Computed values

G0W0 with spin-orbit coupling run on TlLaSe2 (space group R-3m) finished: calculated band gap = 2.39 eV
HSE06 run on Cu3AsS4 (space group Pmn2_1) finished: calculated band gap = 0.96 eV; vs experimental value: band gap = 1.24 eV
r2SCAN+rVV10 run on AgZn2AlTe4 (space group I-42m) finished: volume per atom = 29.2 Å³/atom
r2SCAN0 run on SrZn2O3 (space group Immm) finished: static relative permittivity = 19.0
r2SCAN run on FeCo7 (space group Fm-3m) finished: mass per unit volume = 8.90 g/cm³, E_coh per atom = 4.71 eV/atom, electronic DOS g(EF) = 0.59 per eV per atom
r2SCAN run on Sc6N5 (space group C2/m), (10-1) slab finished: γ_surf = 1.37 J/m²
r2SCANh run on YBiO4 (space group P2/c) finished: calculated smallest direct gap = 2.26 eV, bandgap calculated with spin–orbit coupling (SOC) = 2.25 eV, mass per unit volume = 7.71 g/cm³, E_compound − E_competing phases = -2 meV atom⁻¹
r2SCAN run on MgHfN2 (space group I41/amd) finished: lightest principal electron mass = 0.20 m0, largest principal value of the conduction-band effective mass tensor = 1.37 m0, interband spacing to the next-higher band at the electron band edge = 2.40 eV, minimum CB to CB+1 separation ΔE_min around the CBM = 2.04 eV, absolute CBM offset between spin channels = 0.00 eV, hole effective mass in the lightest direction = 0.60 m0
r2SCAN with independent particles and HSE06's gap, at long wavelengths run on Mn3WO6 (space group R-3), gap: HSE06, wavelength: 589, thickness: 500 finished: independent-particle refractive index in the long-wavelength limit = 2.34, independent-particle birefringence Δn in the long-wavelength limit = 0.019
r2SCAN run on matlockite (PbClF) (space group P4/nmm) finished: calculated band gap = 3.91 eV; vs experimental value: band gap = 5.2 eV (single crystal, reflection spectroscopy)
r2SCAN+D4 run on high-temperature GeSe2 finished: E_f = -0.30 eV/atom; vs experimental value: formation enthalpy = -102 kJ/mol (by combustion calorimetry in fluorine)
r2SCAN+rVV10 run on CdIn4P4Se (space group R3m), (11-20) slab finished: γ_surf = 0.77 J/m²